Crystal & Symmetry & Method & Remark & Result & experiment \\
\hline
RbNaBeI4 & Pnma & r2SCAN meta-GGA & - & calculated minimum vertical gap between the valence and conduction bands 4.67 eV; calculated electronic band gap E$_{g}$ with SOC included 4.35 eV & - \\
Sc$_{2}$S$_{3}$ (scandium sesquisulfide) & Fddd, orthorhombic & HSE06 hybrid DFT & - & calculated minimum vertical gap between the valence and conduction bands 2.04 eV; mass density 2.90 g/cc; E$_{hull}$ (compound itself excluded from the hull) -142 meV per atom & band gap 2.8 eV, density 2.91 g/cm³ \\
KRhTe$_{2}$ & R-3m, rhombohedral & HSE06 hybrid DFT & - & calculated minimum vertical gap between the valence and conduction bands 1.35 eV & - \\
ordered K$_{0.5}$Li$_{0.5}$Br & Cmcm, orthorhombic & HSE06 hybrid DFT & - & calculated minimum vertical gap between the valence and conduction bands 5.64 eV & - \\
B$_{2}$O$_{3}$ (boron trioxide) & P4$_{1}$2$_{1}$2, tetragonal & r2SCAN+rVV10 & - & calculated minimum vertical gap between the valence and conduction bands 7.14 eV & - \\
AlGeTe & R-3m, rhombohedral & HSE06 hybrid DFT & - & calculated minimum vertical gap between the valence and conduction bands 1.25 eV & - \\
AsBaCdI & P-3m1, trigonal & HSE06 hybrid DFT & - & calculated minimum vertical gap between the valence and conduction bands 1.21 eV & - \\
Mn$_{3}$Sb$_{3}$Sm & Cmcm, orthorhombic & HSE06 hybrid DFT & 4f levels left out & calculated minimum vertical gap between the valence and conduction bands 0.61 eV & - \\
LiInO$_{2}$ (lithium indium oxide) & I4$_{1}$/amd, tetragonal & HSE06 hybrid DFT & - & calculated minimum vertical gap between the valence and conduction bands 4.15 eV; mass density 5.84 g/cc; E$_{hull}$ (compound itself excluded from the hull) -35 meV per atom & - \\
AuCaH & P4/nmm, tetragonal & r2SCAN meta-GGA & - & calculated minimum vertical gap between the valence and conduction bands 0.88 eV; calculated electronic band gap E$_{g}$ with SOC included 0.66 eV & - \\
cotunnite-type barium bromochloride & - & HSE06 hybrid DFT & - & calculated minimum vertical gap between the valence and conduction bands 5.62 eV & - \\
Bi$_{2}$PbS$_{4}$ & R-3m, rhombohedral & HSE06 hybrid DFT & - & calculated minimum vertical gap between the valence and conduction bands 1.53 eV & - \\
Br$_{2}$CuLi & I-42d, tetragonal & HSE06 hybrid DFT & - & calculated minimum vertical gap between the valence and conduction bands 3.49 eV & - \\
Au$_{3}$RbS$_{2}$ & P-3m1, trigonal & HSE06 hybrid DFT & - & calculated minimum vertical gap between the valence and conduction bands 2.73 eV & - \\
AsKLi$_{2}$ & Pmmn, orthorhombic & HSE06 hybrid DFT & - & calculated minimum vertical gap between the valence and conduction bands 1.37 eV; mass density 2.28 g/cc; E$_{hull}$ (compound itself excluded from the hull) -11 meV per atom & - \\
rhombohedral cesium lead trifluoride & - & HSE06 hybrid DFT & - & calculated minimum vertical gap between the valence and conduction bands 4.48 eV & - \\
P2Se2S & P1 & HSE06 hybrid DFT & - & calculated minimum vertical gap between the valence and conduction bands 2.32 eV & - \\
UO$_{2}$Br$_{2}$ (uranyl bromide) & Cmmm, orthorhombic & HSE06 hybrid DFT & - & calculated minimum vertical gap between the valence and conduction bands 3.21 eV & - \\
BeCl$_{3}$Li & C2/m, monoclinic & r2SCAN+rVV10 & - & calculated minimum vertical gap between the valence and conduction bands 6.82 eV & - \\
SnF3 & R-3 & HSE06 hybrid DFT & - & calculated minimum vertical gap between the valence and conduction bands 4.75 eV & - \\
BiCdIO$_{2}$ & Cmc2$_{1}$, orthorhombic & HSE06 hybrid DFT & - & calculated minimum vertical gap between the valence and conduction bands 3.58 eV & BiCdIO2 (alloy, I4/mmm): band gap 2.52 eV (nanostructure, optical absorption edge) \\
CuS$_{2}$Y & P2$_{1}$/c, monoclinic & r2SCAN+rVV10 & - & calculated minimum vertical gap between the valence and conduction bands 1.53 eV & - \\
Ba2SeCl2 & I4/mmm & HSE06 hybrid DFT & - & calculated minimum vertical gap between the valence and conduction bands 2.46 eV & - \\
B$_{2}$F$_{4}$H$_{4}$Na$_{2}$ & P1, triclinic & HSE06 hybrid DFT & - & calculated minimum vertical gap between the valence and conduction bands 7.99 eV & - \\